DFT results

Zn2SnGeP4 (I-4) by hybrid DFT (HSE06) → mean atomic volume 21.4 A^3/atom
β-tungsten by PET-OMat-S (machine-learned potential) → mean atomic volume 16.4 A^3/atom [observed: volume = 16.42 Å³/atom (diffraction)]
Mg4GeSe5 (I4/m), +0.5% biaxial strain in the (001) plane by DFT (LDA) → mean atomic volume 20.2 A^3/atom
As2Cs2Na3Rb (R-3m) by OFR2 → mean atomic volume 38.9 A^3/atom
As2Ga3In3P4 (P3m1) by r2SCAN-L → mean atomic volume 23.9 A^3/atom
As5Ga6InSb2 (Imm2), (001) plane strained biaxially by +2% by DFT (PBEsol) → mean atomic volume 25.5 A^3/atom
CN3Ti3V (R3m) by DFT (PBEsol) → mean atomic volume 9.2 A^3/atom
MgNiP (P4/nmm) by optB86b-vdW → mean atomic volume 14.1 A^3/atom
GeSi2 (P-3m1), (0001) plane strained biaxially by +0.5% by GFN1-xTB (tight binding) → mean atomic volume 22.9 A^3/atom
Mg2AsP7 (P1), -2% biaxial strain in the (001) plane by hybrid DFT (HSE06) → mean atomic volume 19.5 A^3/atom
K2Ag2ThS4 (C2/m), -0.8% uniaxial strain along [100] by SevenNet-0 (machine-learned potential) → mean atomic volume 25.7 A^3/atom
calcium metavanadate (C2/m) by hybrid DFT (HSE06) → mean atomic volume 15.1 A^3/atom
La2O5Ti (Cmcm) by DFT (r2SCAN) → mean atomic volume 16.5 A^3/atom [observed: La2O5Ti (Pnma): volume = 15.32 Å³/atom (diffraction)]
GeHf2O8Sn (Cmmm) by vdW-DF3-opt2 → mean atomic volume 11.8 A^3/atom
MoS4W (P-6m2) by PET-OMat-S+D3(BJ) (machine-learned potential) → mean atomic volume 17.6 A^3/atom
Co4FePd (P2/m) by N12 → mean atomic volume 11.4 A^3/atom
Ta2Nb3Mn (R-3m) by DFT (r2SCAN) → mean atomic volume 17.2 A^3/atom
Ga2SSe (C2/m) by rVV10 → mean atomic volume 24.2 A^3/atom
Al2GaInN4 (Amm2), (001) plane strained biaxially by -1.5% by DFT (r2SCAN) → mean atomic volume 11.7 A^3/atom
Cs3AgTe (P63/m), -1.5% uniaxial strain along [0001] by DFT (LDA) → mean atomic volume 43.2 A^3/atom
SnHg2ZnTe4 (P-4m2) by HISS+SOC → mean atomic volume 35.3 A^3/atom
TlGaCl5F (P1) by DFT (PBEsol) → mean atomic volume 22.0 A^3/atom
AgIn2LiS4 (I-4) by DFT (r2SCAN) → mean atomic volume 23.7 A^3/atom
YB (P21/m) by hybrid DFT (HSE06) → mean atomic volume 18.4 A^3/atom
monoclinic gallia, (100) plane strained biaxially by -2.4% by GFN1-xTB (tight binding) → mean atomic volume 11.0 A^3/atom [observed: unstrained Ga2O3 (C2/m): volume = 10.44 Å³/atom (273 K, diffraction)]
Cu3Pt (Pm-3m), (001) plane strained biaxially by -1.2% by MEAM (force field) → mean atomic volume 12.6 A^3/atom
Fe3CoB2 (Fmm2) by DFT (r2SCAN) → mean atomic volume 9.0 A^3/atom
Br6CaInNaSr (R3) by hybrid DFT (HSE06) → mean atomic volume 35.7 A^3/atom
Ba4SrTe5 (R-3m), ε_[0001] = +2.4%, uniaxial by DFT (PBEsol) → mean atomic volume 40.9 A^3/atom
Li3NbV2Co3Al3 (Imm2) by hybrid DFT (HSE06) → mean atomic volume 11.9 A^3/atom
CNSb2Ti4 (P-3m1) by r2SCAN+SOC → mean atomic volume 14.7 A^3/atom
As4Ga4HgTe (R3m) by HISS → mean atomic volume 24.5 A^3/atom